* LaCdFe2O6 (Pmc21): r2SCAN+U volume 11.5 Å³ per atom
* ordered In0.5Ga0.5F3 (R-3): r2SCAN+U energy of formation -2.88 eV per atom
* Rb2SnAs2 (Ibam): an optimally tuned hybrid with spin-orbit coupling theoretical band gap 1.93 eV
* W4Re2BC4 (R-3m), spin-paired calculation: DFT-r2SCAN density 16.27 g/cm³, cohesive energy 7.68 eV/atom, states at Fermi level 0.231 per eV per atom
* YCrO4 (I41/amd): r2SCAN+U volume 13.2 Å³ per atom [expt.: volume = 13.17 Å³/atom (diffraction)]
* tetragonal Rb2SnI6: DFT-PBE density 4.22 g/cm³, energy above competing phases 6 meV/atom, cohesive energy 2.28 eV/atom
* Na6Li4Cr5F24 (I41/a): r2SCAN+U (remark: the magnetic order is undecided) net moment 0.41 μB per atom
* Sn (Cmcm): DFT-PBE density 4.97 g/cm³, cohesive energy 3.10 eV/atom, states at Fermi level 0.03 per eV per atom [expt.: Sn (I41/amd): cohesive energy = 301.7 kJ/mol, or 3.127 eV per atom; Sn (β (white, body-centred tetragonal), I41/amd): density = 7.29 g/cm³]
* K4CaU3O12 (Im-3m): DFT-PBE density 5.61 g/cm³, energy above competing phases -21 meV/atom, cohesive energy 5.93 eV/atom
* TlPdF3 (Pm-3m): DFT-r2SCAN volume 16.3 Å³ per atom
* NaMnH3 (C2/m): DFT-r2SCAN volume 10.4 Å³ per atom
* CuNiO2 (C2): DFT-r2SCAN net moment 0.00 μB per atom